DFT results

- GaAl₂NAs₂ (Cm, monoclinic): HSE06 atomic volume 18.7 A^3/atom
- Ba₂SrO₃ (Immm, orthorhombic), +3% uniaxial strain along [010], other dimensions held: DD-r²SCANH calculated E_gap 4.85 eV
- L12 Pt3Sn (Pm-3m): r2SCAN wavenumber of the lowest-lying optical phonon at the Brillouin zone centre (negative if imaginary) 86.83 cm⁻¹
- PtAgIn₆ (P-6m2, hexagonal): PBEsol atomic volume 22.7 A^3/atom
- WRhCu₂ (P4/mmm, tetragonal): HISS (remark: doubtful: it relaxed to a cell whose proportions differ from the given one's by over 8%) calculated E_gap 0.00 eV
- tantalum(II) oxide (Fm-3m, cubic): PBEsol formation energy per atom -1.05 eV per atom
- Zr₂PdZn₃In₂ (P-4m2, tetragonal): WC density of states N(E) averaged over approximately E_F ± 0.2 eV 0.440 states/eV per atom
- ZrRu₂Si (Fm-3m, cubic), -2% uniaxial strain along [001]: HSE06 calculated E_gap 0.68 eV
- rhombohedral elemental sulfur (R-3, rhombohedral): SevenNet-l3i5+D3(BJ) (machine-learned potential) (remark: doubtful: it relaxed to a cell whose proportions differ from the given one's by over 8%) wavenumber of the lowest-lying optical phonon at the Brillouin zone centre (negative if imaginary) 54.55 cm⁻¹
- Sc4Au3Al (R-3m), at 3 GPa: r2SCAN wavenumber of the lowest-lying optical phonon at the Brillouin zone centre (negative if imaginary) 35.54 cm⁻¹
- Al₂Ge₂O₇ (C2/m, monoclinic): r²SCAN+D3(BJ) atomic volume 10.6 A^3/atom; vs lab value: Al2Ge2O7 (C2/c): volume 11.39 Å³/atom (diffraction)
- La₂Y₂PSbBi₂ (P2/m, monoclinic): HSE06 formation energy per atom -1.37 eV per atom
- BaPd₂Sn₂ (P-1, triclinic): BEEF-vdW density of states N(E) averaged over approximately E_F ± 0.4 eV 0.544 states/eV per atom
- LiPd₂Ni₉ (P-3m1, trigonal): PET-OMat-S (machine-learned potential) wavenumber of the lowest-lying optical phonon at the Brillouin zone centre (negative if imaginary) 98.91 cm⁻¹
- CsHI₂ (C2/c, monoclinic): TASK harmonic mean of the directional hole effective masses 1.185 m₀
- ZrRh2Pd (P4/mmm): PBEsol formation energy per atom -0.72 eV per atom
- FeTaF₆ (Fm-3m, cubic): mBEEF density of states N(E) averaged over approximately E_F ± 0.2 eV 0.635 states/eV per atom, near-E_F spin polarization -100 %, maximum spin magnetic moment on a single atom 3.576 Bohr magnetons
- Na₂AuBr (Fm-3m, cubic): PBEsol+SOC harmonic mean of the directional hole effective masses 0.297 m₀
- RaAlInBr₆ (R3, rhombohedral): SOGGA (remark: doubtful: it includes the strain energy of another functional's geometry) formation energy per atom -1.35 eV per atom
- B5P2AsBi2 (C2), at 20 GPa: PBEsol atomic volume 13.1 A^3/atom
- r-boron nitride, -1% biaxial strain in the (0001) plane: r²SCAN+rVV10 strain along the (0001) plane normal -0.081 %
- Zr₈Co₃Ni (P422, tetragonal): PBEsol formation energy per atom -0.30 eV per atom
- AuAlSeS (Pma2, orthorhombic): HSE06+D3 mean Se–neighbor distance (3 nearest neighbors) 2.419 Å
- ScRhCuSi (F-43m, cubic): HSE06 formation energy per atom -0.73 eV per atom